First-principles data

We ran PBE0@PBE on cotunnite-type CaH₂ and found that its calculated smallest direct gap is 5.722 eV.
When YAlO₃ perovskite is calculated with PBE0@PBE, the calculated smallest direct gap is 8.440 eV.
We ran HSE06 hybrid DFT on Ca₂NF (space group P-3m1, #164) and found that its calculated smallest direct gap is 2.551 eV.
When Ga₆InAlN₈ (space group P-42m, #111) (on the lattice of Sc6InAlN8) is calculated with DFT (PBEsol), the calculated smallest direct gap is 0.583 eV.
We ran HSE06@PBE on Ga3AlO6 (space group Cm) and found that its calculated smallest direct gap is 4.649 eV. Experimentally, Al0.5Ga1.5O3 (alloy, monoclinic beta, C2/m) has a band gap of 5.15 eV (film, XPS energy loss onset).
When MgCd₂HgTe₄ (space group Cm, #8) (+2.4% uniaxial strain along [001]) is calculated with HSE06+D3(BJ), the calculated smallest direct gap is 1.447 eV.
When HfPtS₂Se₂ (space group P2/m, #10) (+1.12% shear strain between [001] and [010]) is calculated with HSE03, the calculated smallest direct gap is 1.358 eV.
When Bi₂Sb₂Se₃Te₃ (space group Cm, #8) is calculated with LAK, the calculated smallest direct gap is 0.428 eV.
When SnSi₅C₆ (space group P3m1, #156) (+3% uniaxial strain along [0001]) is calculated with DFT (PBEsol), the calculated smallest direct gap is 1.933 eV.
We ran HSE06@PBE on GeSi2O6 (space group C2) (+1% uniaxial strain along [100]) and found that its calculated smallest direct gap is 6.640 eV.
We ran DFT (PBE) on ordered Ge₀.₅Si₀.₅O₂ (space group F-43m, #216) (on the lattice of HfSiO4) and found that its calculated smallest direct gap is 1.410 eV.
When B1 NaCl is calculated with PBE0@PBE, the calculated smallest direct gap is 7.282 eV. Experimentally, it has a band gap of 8.44 eV (rock salt (B1)).
We ran HSE06 hybrid DFT on ordered Sn₀.₅Si₀.₅O₂ (space group C2, #5) (at 3 GPa) and found that its calculated smallest direct gap is 4.874 eV.
We ran HSE06@PBE on HgZn₄S₃Se₂ (space group Cm, #8) and found that its calculated smallest direct gap is 1.121 eV.
When Ba₂LaSbO₆ (space group R-3, #148) (+0.75% shear strain between [1-100] and [11-20]) is calculated with HSE06@PBE (remark: doubtful: the k-points may have missed a band edge, or a crossing of bands), the calculated smallest direct gap is 6.040 eV.
We ran HSE06@PBE on MgSn3O4 (space group P4mm) and found that its calculated smallest direct gap is 2.432 eV.